DFT-PBEsol run on CuScNF (space group No. 156) finished: formation energy per atom = -1.45 eV per atom
revPBE run on PbMgFeH6 (space group No. 216), at 8 GPa finished: calculated E_g (direct) = 0.640 eV
HSE06@PBE run on KLiTa2O6 (space group No. 146), +3% uniaxial strain along [0001], other dimensions held finished: calculated E_g (direct) = 4.513 eV
rev-vdW-DF2 run on MoReSe4 (space group No. 187) finished: atomic volume = 20.3 Å^3/atom
DFT-r2SCAN run on La2VAlO6 (space group No. 123) (remark: doubtful) finished: largest atomic spin magnetic moment = 1.736 μB
DFT-PBEsol run on MgCd3Zn2Te6 (space group No. 156) finished: atomic volume = 32.0 Å^3/atom
MACE-MPA-0 (machine-learned potential) run on Ni4GeSi3 (space group Pm) finished: atomic volume = 12.5 Å^3/atom
DFT (LDA) run on Ag2Cu3NiSn2 (space group R3m), at 1.5 GPa finished: density of states within about 0.2 eV of the Fermi energy = 0.345 states/eV per atom
DFT (LDA) run on Cs2TlNiF6 (space group Fm-3m) finished: softest optical mode frequency at q = 0 (negative if unstable) = 74.55 cm⁻¹
DFT-PBEsol run on rhombohedral BiFeO3 (space group R3c), +1.5% biaxial strain in the (0001) plane finished: largest atomic spin magnetic moment = 3.631 μB, strain energy = 4.821 meV atom⁻¹, half-trace of the in-plane stress tensor (compression negative) = 4.464 GPa; vs observed: unstrained BiFeO3 (rhombohedrally distorted perovskite, R3c): ordered moment 4.11 μB (single crystal, for Fe)
DFT-PBEsol run on Fe6Co5Ni (space group Cmmm), -0.5% biaxial strain in the (001) plane finished: density of states within about 0.4 eV of the Fermi energy = 0.947 states/eV per atom, DOS spin polarization near E_F = -66.01 %, largest atomic spin magnetic moment = 2.699 μB, strain energy = 0.283 meV atom⁻¹, half-trace of the in-plane stress tensor (compression negative) = -0.811 GPa
DFT-PBEsol run on VSn2S6, nanosheet, -1% biaxial strain in its plane (remark: doubtful) finished: density of states within about 0.2 eV of the Fermi energy = 0.400 states/eV per atom
DFT-PBEsol run on ordered Zr0.5Ti0.5N (space group No. 123), +1.5% biaxial strain in the (100) plane finished: density of states within about 0.2 eV of the Fermi energy = 0.417 states/eV per atom, mean Fermi speed = 7.266 10⁵ m/s, strain energy = 8.175 meV atom⁻¹, half-trace of the in-plane stress tensor (compression negative) = 7.919 GPa
PBE+D3(BJ) run on VSe2 (space group No. 164) finished: atomic volume = 18.8 Å^3/atom
DFT-r2SCAN run on CdHgS2 (space group P-4m2) finished: hole effective mass (harmonic mean over directions) = 0.192 m_e
DFT-PBEsol run on CaSb2 (space group P21/m) finished: ρ_calc = 5.785 g/cm³, mean NN distance = 3.099 angstrom, unit-cell edge length a = 4.579 angstrom, lattice constant b = 4.268 angstrom, c = 8.636 angstrom, lattice angle β of the conventional cell = 105.3 deg; vs observed: a = 4.741, b = 4.182, c = 9.073 Å (monoclinic CaSb2 type, powder XRD, on the paper's own axes)
DFT-r2SCAN run on Sr2FeTaO6 (space group P4/mmm) finished: atomic volume = 12.7 Å^3/atom; vs observed: Sr2FeTaO6 (P21/c): volume 12.57 Å³/atom (diffraction)
DFT-PBEsol run on Ba2FeTaO6 (space group No. 123) (remark: not the ground state) finished: atomic volume = 13.1 Å^3/atom
PBE+D3(BJ) run on ZnGeN2 (space group P-6m2), at 1 GPa finished: atomic volume = 12.5 Å^3/atom; vs observed: ZnGeN2 (Pna21) at ambient pressure: volume 11.40 Å³/atom (diffraction)
DFT-PBEsol run on wurtzite MgO, +2.4% uniaxial strain along [0001] finished: strain energy = 1.216 meV atom⁻¹, σ_uniaxial (tensile > 0) = 1.638 GPa
EAM (force field) run on TiTaW2Mo4 (space group No. 166), +0.5% biaxial strain in the (0001) plane finished: strain energy = 1.044 meV atom⁻¹, half-trace of the in-plane stress tensor (compression negative) = 2.079 GPa
DFT-PBEsol run on 15R-SiC (space group No. 160) finished: calculated E_g (direct) = 3.135 eV; vs observed: SiC (3C, F-43m): smallest direct gap 6.0 eV (298 K)
DFT-PBEsol run on Cs2BaSnI6 (space group No. 83) finished: atomic volume = 49.8 Å^3/atom
DFT (LDA) run on ordered Sc0.5In0.5N (space group No. 123) finished: calculated band gap = 0.65 eV
MACE-MPA-0 (machine-learned potential) run on rutile MoO2 finished: atomic volume = 12.2 Å^3/atom; vs observed: volume 11.02 Å³/atom (diffraction)
PET-MAD-S 1.6 (machine-learned potential) run on Sc3In2AlN6 (space group No. 156) finished: elastic stiffness c44 = 57.31 GPa, Poisson's ratio (Hill) = 0.338, polycrystalline longitudinal sound velocity = 6.799 km/s, isotropic aggregate V_S = 3.366 km/s, Debye temperature (elastic) = 465.6 K
PBE+D3(BJ) run on NbWMo2S8 (space group No. 44), -1.5% biaxial strain in the (010) plane finished: strain energy = 7.417 meV atom⁻¹, half-trace of the in-plane stress tensor (compression negative) = -4.387 GPa
DFT-r2SCAN run on ordered AlP0.5Sb0.5 (space group No. 160) (remark: without LO-TO splitting) finished: ω_max(Γ) = 419 cm⁻¹
MACE-MPA-0 (machine-learned potential) run on TaNb3C2N2 (space group No. 166) finished: VRH shear modulus G = 113.9 GPa, aggregate Young's modulus Y (VRH) = 307.4 GPa, elastic stiffness c11 = 498.1 GPa, elastic stiffness c12 = 253.0 GPa, elastic stiffness c13 = 281.1 GPa, elastic stiffness c33 = 433.9 GPa
DFT (LDA) run on ordered Ge0.25Si0.75 (space group No. 156), -1% biaxial strain in the (10-10) plane finished: softest optical mode frequency at q = 0 (negative if unstable) = 75.69 cm⁻¹
DFT-PBEsol run on TiO2 (space group Pca21), at 6 GPa finished: calculated band gap = 2.69 eV; vs observed: TiO2 (phase not stated) at ambient pressure: band gap 2.9 eV
DFT-PBEsol run on CsSnIBr2 perovskite (space group No. 123), +2% uniaxial strain along [110] finished: atomic volume = 41.6 Å^3/atom